Computed values

Si5C3 [R3m] / mBEEF / calculated band gap 0.00 eV
hexagonal Ni<sub>3</sub>Al<sub>2</sub>Bi [P-6m2] / HISS / calculated band gap 0.00 eV
cubic Ba<sub>2</sub>AlTaO<sub>6</sub> [Fm-3m] / DFT-HSE06 / calculated band gap 5.23 eV
tetragonal ordered ZnS<sub>0.25</sub>Se<sub>0.75</sub> [I-42m], -1% uniaxial strain along [001] / DFT (LDA) / calculated band gap 1.54 eV
BeMg3SeTeS2 [Cm], -0.8% uniaxial strain along [010] / GLLB-SC / calculated band gap 4.54 eV
trigonal Hf<sub>2</sub>SnSe<sub>6</sub> [P-3m1] / r2SCAN+D3(BJ) / calculated band gap 0.75 eV
tetragonal Ca<sub>3</sub>W<sub>2</sub>N<sub>6</sub> [I4/mmm], -3.6% biaxial strain in the (001) plane / DFT-PBEsol / calculated band gap 0.00 eV
In2PAs [R3m], +3% biaxial strain in the (0001) plane / DFT-HSE06 / calculated band gap 0.44 eV
C54 TiSi2 [Fddd], +1% biaxial strain in the (010) plane / DFT (LDA) / calculated band gap 0.00 eV [expt.: unstrained TiSi2 (Fddd): band gap = 0 eV (a metal, no gap)]
orthorhombic KGaSe<sub>3</sub> [Cmc2<sub>1</sub>] / TPSS / calculated band gap 0.00 eV
cubic ordered In<sub>0.75</sub>Al<sub>0.25</sub>N [P-43m], -1% biaxial strain in the (001) plane / PBE0 / calculated band gap 2.18 eV
Ag3Cu2 [C2/m] / DFT-HSE06 / calculated band gap 0.00 eV